DFT results

According to GW (G0W0@r²SCAN), double perovskite Ba2YSbO6 has a calculated bandgap of 6.2 eV.
According to MS0, Li2RaGeSe4 [I-42m] has a calculated bandgap of 2.1 eV.
According to SG4, Nb2Ta2CN2 [Imm2] has a calculated bandgap of 0.0 eV.
According to MS2, KLaSe2 [R-3m] (using the RbLaSe2 cell parameters) has a calculated bandgap of 2.6 eV.
According to HISS, CsSrBiBr6 [P312] (-0.8% biaxial strain in the (11-20) plane) has a calculated bandgap of 4.8 eV.
According to DD-r²SCANH, In4AlGaN6 [Pm] (uniaxial ε_[100] = +2%, ε⊥ = 0) has a calculated bandgap of 1.3 eV.
At the HSE06 level, La6BiPSe4 [C2/m] shows a calculated bandgap of 0.0 eV.
At the HSE06 level, Sc3HfZr2Ni6 [C2/m] shows a calculated bandgap of 0.0 eV.
At the r²SCAN+SOC level, Pd2CuSn2 [C2/m] shows a calculated bandgap of 0.0 eV.
At the optB88-vdW level, LuSbI6 [C2] (+2% biaxial strain parallel to (001), zero out-of-plane strain) shows a calculated bandgap of 2.3 eV.
At the PBEsol+SOC level, ordered Ti2Se0.5S0.5 [P-6m2] shows a calculated bandgap of 0.0 eV.
At the LDA level, Al2H5F [C2] shows a calculated bandgap of 2.5 eV.
At the GW (G0W0@HSE06) level, LiZrRhSn [F-43m] (-2.25% equibiaxial strain in (001)) shows a calculated bandgap of 1.6 eV.
According to HSE06, Rb2SnCl2I4 [C2/m] has a calculated bandgap of 1.7 eV.
At the optB88-vdW level, YCoC2 [Amm2] shows a calculated bandgap of 0.0 eV.
At the PBEsol level, CaZn3SeTe3 [R3m] (at 4 gigapascals) shows a calculated bandgap of 1.5 eV.
According to GW (G0W0@HSE06), elpasolite CLLC [Fm-3m] has a calculated bandgap of 8.1 eV.
According to PBEsol, IrRhAl2 [Cmme] has a calculated bandgap of 0.0 eV.
At the r2SCAN level, ordered In0.5Ga0.5P0.5Sb0.5 [R3m] (+2.4% axial strain in the [0001] direction) shows a calculated bandgap of 0.0 eV.
At the HSE06 level, ruthenium monosilicide (RuSi) [P21/c] (using the CoSi cell parameters) shows a calculated bandgap of 0.0 eV. In experiments on unstrained RuSi (P213), the band gap is 0.31 eV (activated resistivity).
According to HSE06, PdNiO2 [R-3m] (-0.5% equibiaxial strain in (0001)) has a calculated bandgap of 0.0 eV.
According to r2SCAN, IGZO (InGaZnO4) [R3m] (+2% biaxial strain parallel to (0001), zero out-of-plane strain) has a calculated bandgap of 1.6 eV. When unstrained InGaZnO4 (R-3m) is measured, the band gap is 3.27 eV (powder, optical gap).
At the DD-r²SCANH+SOC level, strontium hafnate (SrHfO3) [Cmcm] shows a calculated bandgap of 5.7 eV. Experiment gives SrHfO3 (cubic perovskite, Pm-3m) a band gap of 6.1 eV.
At the RS-DDH level, orthorhombic BTO shows a calculated bandgap of 4.0 eV. In the lab, BaTiO3 (P4mm) shows a band gap of 3.25 eV.